DFT results

cesium hydride (CsH) (Pm-3m) was studied in r2SCAN+rVV10, where its volume per atom equals 26.6 Å³ per atom. When CsH (Fm-3m) is measured, the volume is 32.40 Å³/atom (diffraction).
Within r2SCAN with spin-orbit coupling, Ta2InS4 (Cm) is found to have a r2SCAN mean spin splitting at EF of 148 meV.